Calculated properties

Formula, Symmetry, System, Functional, Remark, Result, measured
C15 CaNi2, -, -, vdW-DF-cx, -, D(E) averaged from about 0.2 eV below to about 0.2 eV above E_F 0.874 states/eV per atom, -
L12 Ni3Fe, -, -, PW91, -, D(E) averaged from about 0.2 eV below to about 0.2 eV above E_F 0.760 states/eV per atom; spin polarization ratio near the Fermi energy -59.04 %; largest atomic spin magnetic moment 2.869 Bohr magnetons, "ordered moment = 2.97 μB (Cu3Au type (L1_2), for Fe, 298 K, neutron diffraction and magnetization)"
GST124, "R-3m, #166", +1% uniaxial strain along [1-100], PBEsol, -, average strain perpendicular to the loading direction -0.412 %, -
tetragonal lanthanum oxyfluoride, "P4/nmm, #129", -, revPBE, -, average volume per atom 17 Å³/atom, volume = 16.32 Å³/atom (diffraction)
ordered InSb0.75P0.25, "P-43m, #215", +1.5% uniaxial strain along [110], B3LYP+D3(BJ)-ATM, -, theoretical smallest direct gap 0.645 eV, -
cubic SrTiO3, Pm-3m, -, PBE+U, -, E − E(R3m) 0.00 meV per atom, -
La2SbF2Cl, P4mm, -, PBE, -, softest optical mode frequency at q = 0 (negative if unstable) 47.21 cm^-1, -
ordered GeS1.25Se0.75, "Pm, #6", -, PBE+D3(BJ), -, heat of formation -0.3 eV/atom, -
ordered Li0.5Na0.5TaO3, "R3, #146", -, HSE03, -, theoretical smallest direct gap 4.523 eV, -
LiCuO, "I4/mmm, #139", -, HSE06, -, theoretical smallest direct gap 3.117 eV, -
Li4NH, I41/a, -, r²SCAN, -, theoretical smallest direct gap 2.852 eV, -
Ba2SrTi3O9, "Cmmm, #65", at 20 GPa, PBEsol, -, average volume per atom 11 Å³/atom, -
BiGaSe2Te, -, isolated sheet, PBEsol, doubtful, EA 5.3 eV, -
Bi3SbSe2Te4, -, "sheet, +0.75% biaxial strain in its plane", PET-OMat-S (machine-learned potential), -, elastic strain energy 0.736 meV per atom; mean in-plane 2D stress (positive = tensile) 0.472 N/m, -
zinc-blende beryllium sulfide, "F-43m, #216", -, HSE06, -, theoretical smallest direct gap 6.841 eV, -
ordered Sn0.5Ge0.5O2, "Cmmm, #65", -1.5% uniaxial strain along [001], PBE, -, average volume per atom 11 Å³/atom, -
CrNbTe4, "Cmmm, #65", -, PBEsol, -, average volume per atom 27 Å³/atom, -
WVS3Se, "P3m1, #156", -, PBE+D3(BJ), -, average volume per atom 18 Å³/atom, -
SrCrSi3O9, "Cc, #9", -, PBE+U, -, lattice parameter along the a axis 11.36 angstrom; unit-cell edge length b 6.536 angstrom; unit-cell parameter c 9.825 angstrom; conventional unit-cell parameter β 90.60 °, -
Ti5SiN8, "I-4, #82", +2% uniaxial strain along [100], PBE, -, electron effective mass 1.31 mₑ, -
YInB2N4, "Cm, #8", at 10 GPa, HSE06@PBE, -, theoretical energy band gap 2.1 eV, -
Ti2NBr, "Pmm2, #25", -0.75% biaxial strain in the (001) plane, rev-vdW-DF2, -, D(E) averaged from about 0.2 eV below to about 0.2 eV above E_F 0.599 states/eV per atom; Fermi-surface average of v_F 2.244 10⁵ m/s, -
SnSi4C5, R3m, +3% uniaxial strain along [11-20], PET-OMat-S (machine-learned potential), -, elastic strain energy 11.31 meV per atom; uniaxial stress (tension positive) 10.15 GPa, -
Mg2Pd, "P6_222, #180", -, EAM (force field), doubtful: it relaxed to a cell whose proportions differ from the given one's by over 8%, Hill shear modulus 11.97 GPa; aggregate Young's modulus Y (VRH) 33.69 GPa; elastic stiffness coefficient c11 90.67 GPa; elastic stiffness coefficient c12 48.87 GPa; elastic stiffness coefficient c13 45.70 GPa; elastic stiffness coefficient c33 80.93 GPa, -
L12 Ni3Ge, "Pm-3m, #221", on the lattice of Ni3Mn, PBE+D2, -, magnetic moment per atom 0.0 μB/atom, -
ordered AlP0.5As0.5, "R3m, #160", -, GFN1-xTB (tight binding), -, elastic stiffness coefficient c44 27.88 GPa; Poisson's ratio (Hill) 0.293; empirical Vickers hardness estimate 4.938 GPa; longitudinal wave velocity of the polycrystalline aggregate 6.021 km/s; transverse elastic wave velocity in the polycrystal 3.255 km/s; Debye temperature derived from elastic moduli 388.9 K, -
vanadyl molybdate, "P4/n, #85", -, PBE+U, -, heat of formation -2.2 eV/atom, -
Na8Ti3SnO12, "C2, #5", at 4 GPa, PBEsol, -, lattice parameter along the a axis 5.312 angstrom; unit-cell edge length b 9.206 angstrom; unit-cell parameter c 10.77 angstrom; mass per unit volume 4.084 g/cm³; average nearest-neighbor distance 2.068 angstrom; minimum first-shell coordination distance d_min of Na 2.199 angstrom, -
CoTiNi2Ge4, "Pm, #6", -, PET-OMat-S (machine-learned potential), without LO-TO splitting, ω_max(Γ) 291 cm^-1, -
indium monotelluride, "R3m, #160", -1.2% biaxial strain in the (0001) plane, PBE+D3(BJ), -, elastic strain energy 2.310 meV per atom; average in-plane stress (tensile positive) -0.757 GPa, -
cobalt monosilicide, "F-43m, #216", -, WC, -, average volume per atom 16 Å³/atom, -
Mg3P2, Ia-3, -, PET-OMat-S (machine-learned potential), -, heat of formation -0.7 eV/atom, "formation enthalpy = -464.6 kJ/mol, or -0.9631 eV/atom (298 K, relative to white phosphorus)"